Calculated properties

Compound	Symmetry	Case	Theory	Calculated band gap [eV]	experiment
Si2N2O	Cmc21	(010) slab, d_slab = 8.3 Å	r2SCAN meta-GGA	3.53	-
alpha-quartz GeO2	-	(0001) slab, d_slab = 9.5 Å	DFT-LDA	3.47	bulk GeO2 (hexagonal, quartz type, P3121): band gap 6.6 eV
Y2ScAlO6	P-6m2	(11-20) slab, d_slab = 7.0 Å	r2SCAN meta-GGA	3.70	-
BaPbSO6	F-43m	(110) slab, d_slab = 8.8 Å	DFT (PBEsol)	0.00	-
ZnRh2O4	Fd-3m	-	revPBE	0.90	optical gap 2.1 eV (absorption onset, p-type)
MgCdS2	R3m	(11-20) slab, d_slab = 8.1 Å	HSEsol	3.38	-
ScNbO4	I41/a	-	mBJ	4.14	ScNbO4 (P2/c): optical gap 4.8 eV (from a fit with excitons, not a Tauc plot, at room temperature, by diffuse reflectance, on a powder)
AuCuAl4	I422	(100) slab, d_slab = 9.2 Å	DFT (PBE)	0.00	-
LaRu2P2	I4/mmm	(101) slab, d_slab = 11.4 Å	DFT (PBE)	0.00	bulk LaRu2P2 (I4/mmm): band gap 0 eV (a metal, no gap)
3C-SiC	F-43m	-	GW (G0W0@PBE)	2.21	band gap 2.2 eV (3C, 298 K)
LiSbSe2	I41/amd	-	LAK	0.00	-
berndtite (SnS2)	P-3m1	-	r2SCAN+rVV10	1.75	band gap 2.3 eV (hexagonal)